Calculated properties

PBE run on orthorhombic GeTeO4 (Cmmm), under an applied pressure of 15 GPa finished: conduction-band effective mass = 0.83 m0
PBE run on NbS2 (niobium disulfide), nanosheet finished: density of electronic states g(E) within roughly 0.2 eV on either side of the Fermi level = 0.889 states/eV per atom, average in-plane Young's modulus Y2D = 87.81 N/m
PBE run on CuAu-ordered GaAlN2 (P-4m2) finished: incompressibility = 182 GPa
rVV10 run on orthorhombic Y3In5N8 (Cmm2), +2.4% biaxial strain parallel to (001), zero out-of-plane strain finished: conduction-band effective mass = 0.15 m0
r2SCAN run on AlTaO4 (I41/amd) finished: incompressibility = 266 GPa
GFN1-xTB (tight binding) run on monoclinic Si2GeN4 (P2_1/m), +2.4% biaxial strain parallel to (100), zero out-of-plane strain finished: calculated E_gap = 3.1 eV
MACE-MPA-0+D3(BJ) (machine-learned potential) run on La2ScAlO6 (I4/m), +2% uniaxial strain along [100], other dimensions held finished: strain energy = 4.274 meV atom⁻¹, σ (uniaxial, tension positive) = 5.579 GPa
PBEsol+D3(BJ) run on kyawthuite (BiSbO4) (C2/c), +2.4% shear strain between [010] and [001] finished: conduction-band effective mass = 0.72 m0
PBE run on Ni3SiC (Cmcm) finished: largest local magnetic moment (spin contribution) = 0.000 Bohr magnetons
PET-OMat-S (machine-learned potential) run on ordered SnS0.5Se0.5, nanosheet finished: softest optical mode frequency at q = 0 (negative if unstable) = 51.65 1/cm
WC run on BiFeTe3 (Pm-3m) (remark: doubtful) finished: magnetic moment = 0.5 μ_B/atom
Stillinger-Weber (force field) run on CdZn5STe5 (P3m1) finished: atomic volume = 28 A^3/atom
SCAN run on orthorhombic La2WMoN6 (Pmm2), under an applied pressure of 10 GPa finished: density of electronic states g(E) within roughly 0.2 eV on either side of the Fermi level = 0.090 states/eV per atom
MACE-MPA-0 (machine-learned potential) run on monoclinic Sc2OSeTe (Cm) (remark: doubtful: the cells may differ in a second way, such as a distortion that only some of them made, so their differences needn't come from the stated change) finished: GH = 32.27 GPa, E_VRH = 83.67 GPa, energy per atom referenced to the R3m atomic arrangement = -0.154 meV atom⁻¹, ν_VRH = 0.296, isotropic aggregate VP = 4.687 km s⁻¹, polycrystalline transverse sound velocity = 2.522 km s⁻¹
r²SCAN+rVV10 run on cubic ZrO2 (Fm-3m), at 9 GPa finished: atomic volume = 11 A^3/atom; vs expt.: ZrO2 (Fm-3m) at ambient pressure: volume 11.34 Å³/atom (diffraction)
PET-OMat-S (machine-learned potential) run on rhombohedral CrFeIr4Ge2 (R-3m) finished: softest optical mode frequency at q = 0 (negative if unstable) = 42.18 1/cm